Calculations on Ni$_3$TeO$_6$ (R3) (no spin) with r²SCAN yield a volume per atom of 10 Å3/atom. In experiments on Ni3TeO6 (R3), the volume is 10.37 Å³/atom (292 K, diffraction).
Calculations on alpha-Si$_3$N$_4$ (-0.8% biaxial strain in the (10-10) plane) with GGA-PBE yield a volume per atom of 11 Å3/atom. When unstrained Si3N4 (P31c) is measured, the volume is 10.49 Å³/atom (diffraction).
Calculations on Si$_3$ZrO$_8$ (Cmmm) with GGA-PBEsol yield a volume per atom of 10 Å3/atom.
With GGA-PBEsol, we obtain for millerite (NiS) (R3m) (+2% biaxial strain in the (0001) plane) a volume per atom of 14 Å3/atom. In the lab, unstrained NiS (R3m) shows a volume of 13.96 Å³/atom (diffraction).
With MACE-MPA-0 (machine-learned potential), we obtain for silver chloride (AgCl) (P6$_3$mc) a volume per atom of 28 Å3/atom. Experimentally, AgCl (Fm-3m) has a volume of 21.33 Å³/atom (diffraction).
With PET-OMAD-S (machine-learned potential), we obtain for Al$_3$Ga$_2$P$_4$As (R3m) a volume per atom of 21 Å3/atom.
With GGA-PBEsol, we obtain for rutile-type TaO$_2$ (at 3 GPa) a volume per atom of 12 Å3/atom. In the lab, TaO2 (I41/a) at ambient pressure shows a volume of 11.31 Å³/atom (diffraction).
Calculations on hafnium zirconium titanium oxide (HfZrTi$_2$O$_8$) (P2) with GGA-PBEsol yield a volume per atom of 13 Å3/atom.
With MACE-MPA-0 (machine-learned potential), we obtain for GaHF (F-43m) (at 12 GPa) a volume per atom of 11 Å3/atom.
With EAM (force field), we obtain for Ti$_2$WMoAl$_{12}$ intermetallic (I4/mmm) (at 9 GPa) (remark: doubtful: it relaxed to a cell whose proportions differ from the given one's by over 8%) a volume per atom of 16 Å3/atom.
Calculations on NiRuGeSi (P2$_1$) (-1% uniaxial strain along [010]) with PET-OMat-S (machine-learned potential) yield a volume per atom of 13 Å3/atom.
With GGA-PBEsol, we obtain for LaAlO3 (I4/mcm) (at 2 GPa) a volume per atom of 11 Å3/atom. Experimentally, LaAlO3 (Pm-3m) at ambient pressure has a volume of 11.11 Å³/atom (diffraction).
Calculations on barium strontium titanium oxide (BaSrTi$_2$O$_6$) (Pmm2) with MACE-MPA-0+D3(BJ) (machine-learned potential) yield a volume per atom of 13 Å3/atom.
With DFT-LDA, we obtain for Sn$_2$Cs$_2$Cl$_3$Br$_3$ (P$\bar{4}$m2) (+3.6% uniaxial strain along [100]) a volume per atom of 36 Å3/atom.
Calculations on manganese lead chromium oxide (Mn$_4$PbCr$_3$O$_{12}$) (Im$\bar{3}$) with PBE+U yield a volume per atom of 11 Å3/atom.
With GGA-PBEsol, we obtain for cobalt tin sulfide (Co$_3$Sn$_2$S$_2$) (R$\bar{3}$m) (no spin) a volume per atom of 15 Å3/atom. In the lab, Co3Sn2S2 (R-3m) shows a volume of 15.54 Å³/atom (diffraction).
With DFT-LDA, we obtain for LaYSc2O6 (Cm) (+2.25% uniaxial strain along [100]) a volume per atom of 13 Å3/atom.
Calculations on Au$_2$NiSn intermetallic (F$\bar{4}$3m) with DFT-LDA yield a volume per atom of 16 Å3/atom.
With GGA-PBEsol, we obtain for NiRhCo2 (R-3m) a volume per atom of 11 Å3/atom.
Calculations on magnesium tin oxide (MgSn$_3$O$_4$) (Cm) with rev-vdW-DF2 yield a volume per atom of 16 Å3/atom.
Calculations on Sr2HfPbO6 (Fm-3m) (at 3 GPa) with DFT-LDA yield a volume per atom of 14 Å3/atom.
With PBE+D3(BJ), we obtain for 1T-HfS$_2$ (P$\bar{3}$m1) (-2% uniaxial strain along [1-100]) a volume per atom of 21 Å3/atom.
With GGA-PBE, we obtain for cesium gold aluminum iodide (Cs$_2$AuAlI$_6$) (P4/mmm) a volume per atom of 41 Å3/atom.
With GGA-PBEsol, we obtain for FePtNi2 (Pmma) (+1.2% uniaxial strain along [100]) a volume per atom of 12 Å3/atom.
With r²SCAN, we obtain for NiAs-type PtSb a volume per atom of 21 Å3/atom. In experiments on it, the volume is 20.10 Å³/atom (diffraction).
Calculations on InKP$_2$S$_7$ (C2) (-3% biaxial strain in the (010) plane) with MACE-MPA-0 (machine-learned potential) yield a volume per atom of 26 Å3/atom. As measured, unstrained InKP2S7 (C2) has a volume of 24.74 Å³/atom (diffraction).
Calculations on cadmium zinc telluride (CdZnTe$_2$) (R3m) (at 0.5 GPa) with GGA-PBE yield a volume per atom of 32 Å3/atom.
With GGA-PBEsol, we obtain for titanium ruthenium nickel silicide (TiRuNi$_2$Si$_8$) (P2/m) (at 4 GPa) a volume per atom of 14 Å3/atom.
With AM05, we obtain for AlB2-type CrB2 (P6/mmm) (at 16 GPa) (remark: doubtful) a volume per atom of 7 Å3/atom. When CrB2 (P6/mmm) at ambient pressure is measured, the volume is 7.82 Å³/atom (diffraction).
Calculations on cesium rubidium bismuth fluoride (CsRbBi$_2$F$_8$) (P2/m) (-0.5% biaxial strain in the (010) plane) with GGA-PBEsol yield a volume per atom of 19 Å3/atom.
With SevenNet-l3i5 (machine-learned potential), we obtain for anti-NiAs-type NbN (started as P63/mmc (form 2)) a volume per atom of 11 Å3/atom. In experiments on it, the volume is 10.55 Å³/atom (diffraction).
With SevenNet-l3i5 (machine-learned potential), we obtain for Li$_2$TiTa intermetallic (Pmm2) a volume per atom of 17 Å3/atom.